PBEsol gives InGaP2 [Pmn21] (+2% uniaxial strain along [100], other dimensions held) a mean distance to the closest neighbouring atom of 2.407 Å, a min. In–1NN distance of 2.534 Å and a longest In bond length in the first coordination shell of 2.555 Å.
EAM (force field) gives Co3Fe4Pd [Im-3m] a lowest Γ-point phonon frequency excluding acoustic modes (imaginary reported as negative) of 80.10 cm^-1.
SevenNet-l3i5 (machine-learned potential) predicts that Cr2N3V [R32] has a single-crystal elastic constant C44 of 175.2 GPa, a ν_H of 0.287, an aggregate compressional wave velocity V_P of 9.629 km s⁻¹, a polycrystalline transverse sound velocity of 5.261 km s⁻¹ and a θ_D from the mean sound velocity of 863.9 K.
r2SCAN+D3(BJ)-ATM predicts that SnSi2GeO8 [P1] has a mean electronic dielectric constant ε_∞ of 2.588 and an isotropically averaged refractive index n(λ → ∞) of 1.609.
r2SCAN+D3(BJ)-ATM gives rock salt CTa an electronic density of states near the Fermi level (within about 0.2 eV) of 0.302 states/eV per atom and an average Fermi velocity of 10.04 10⁵ m/s.
PBE gives AlCu2GaO4 [P-3m1] (-0.8% (10-10) biaxial strain) an electron effective mass of 0.53 m_e.
PBEsol gives IrNi2Si8Ti [Cmmm] a formation energy from the elements of -0.39 eV/atom.
r2SCAN+D3(BJ) gives calomel (ClHg) a volume per atom of 27.2 Å3/atom. In the lab, it shows a volume of 27.35 Å³/atom (diffraction).
GFN1-xTB (tight binding) gives luzonite-type Ga3InN4 a H_V (empirical estimate) of 6.924 GPa, an aggregate compressional wave velocity V_P of 5.198 km s⁻¹, a polycrystalline transverse sound velocity of 2.833 km s⁻¹ and a θ_D from the mean sound velocity of 392.1 K.
PBEsol predicts that NiPt [P-6m2] has a formation energy from the elements of -0.01 eV/atom. When NiPt (P4/mmm) is measured, the formation enthalpy is -0.096 eV/atom (298 K, calorimetry).
MACE-MPA-0 (machine-learned potential) gives Hg6S5Se [P3m1] a volume per atom of 27.8 Å3/atom.
PET-MAD-S 1.6 (machine-learned potential) predicts that CuAu-ordered AsGa2Sb has a volume per atom of 25.8 Å3/atom.
PBE+D3(BJ) gives Se7TeW4 [Pm] a calculated E_g^dir of 0.997 eV.
Stillinger-Weber (force field) gives S3Se2Te2Zn7 [Imm2] (remark: without LO-TO splitting) a highest-frequency Γ mode without LO–TO splitting of 449 cm^-1.
PBE gives GaIn2N3 [Cmc21] a ρ of 6.523 g/cm³, a mean distance to the closest neighbouring atom of 2.043 Å, a length of lattice vector a of 10.39 Å, a lattice parameter b of 5.994 Å, a lattice constant c of 5.581 Å and a mean distance between the gallium site and the 4 closest atoms of 1.978 Å.
LDA gives Ag5NiSn2 [Pm] (+1% biaxial strain in the (100) plane) an electronic density of states near the Fermi level (within about 0.2 eV) of 0.382 states/eV per atom.
PBEsol gives CaSc2Sn2 [P4mm] (under 6 GPa) a volume per atom of 29.1 Å3/atom.
PBE gives SiO2 [P6422] (+3% biaxial strain in the (0001) plane) an E(ε) − E(0) of 11.06 meV per atom and an avg. in-plane stress (+ = tension) of 4.333 GPa.
GLLB-SC predicts that MoS4W [P-6m2] (remark: doubtful) has an electron effective mass of 0.62 m_e.
r2SCAN gives Cd2S3SeZn2 [R3m] (+1.5% uniaxial strain parallel to [0001]) an electron effective mass of 0.15 m_e.
PBEsol+D3(BJ) gives clinopyroxene GeMgO3 (under 6 GPa) an electron effective mass of 0.35 m_e.
r2SCAN predicts that chalcopyrite GaLiTe2 [I-42d] has a volume per atom of 30.0 Å3/atom.
GFN1-xTB (tight binding) gives a two-dimensional crystal of NbSe4W (strained +1.5% along both in-plane axes) an electronic density of states near the Fermi level (within about 0.2 eV) of 0.727 states/eV per atom, an E(ε) − E(0) of 3.795 meV per atom and an average in-plane stress (tensile positive) of 1.192 N/m.
HSE06 predicts that Ge3SSe3Sn [Pm] (under 4 GPa) has a calculated E_g^dir of 1.210 eV.
PBE+D3(BJ) predicts that MoS2Se2Ta [Pm] has a mean distance between the tantalum site and the 6 closest atoms of 2.526 Å.
PBEsol predicts that CaPb2 [P63/mmc] has a formation energy from the elements of -0.34 eV/atom.
PET-OMat-S (machine-learned potential) predicts that AgAlCu2 [P-6m2] has a formation energy from the elements of -0.03 eV/atom.
HSE06@PBE gives MoO6W [P4mm] (+2.25% biaxial strain parallel to (001), zero out-of-plane strain) a calculated bandgap energy of 1.75 eV.
PBE gives C4N2Ta3Ti3 [P4mm] ([110]–[001] shear strain: +3.6%) a mean distance to the closest neighbouring atom of 2.177 Å, a min. Ti–1NN distance of 2.162 Å and a longest Ti bond length in the first coordination shell of 2.199 Å.
revPBE gives AlIn2Sb3 [Imm2] a calculated E_g^dir of 0.329 eV.
GFN1-xTB (tight binding) predicts that BN [P-6m2] has a G_VRH of 78.64 GPa, a Young's modulus (Voigt–Reuss–Hill average) of 195.1 GPa, a single-crystal elastic constant C11 of 837.4 GPa, a single-crystal elastic constant C12 of 238.8 GPa and a single-crystal elastic constant C13 of 0.90 GPa. Experimentally, BN (phase not stated) has a Young's modulus of 85.5 GPa (ceramic, 298 K, parallel to grain). Experimentally, BN (zincblende, F-43m) has a shear modulus of 399 GPa (single crystal, Brillouin scattering).
PET-OMat-S (machine-learned potential) gives Ruddlesden–Popper Ag2La2O10Ti3 (under 2.5 GPa) a volume per atom of 12.6 Å3/atom. As measured, Ag2La2O10Ti3 (I4/mmm) at ambient pressure has a volume of 12.43 Å³/atom (diffraction).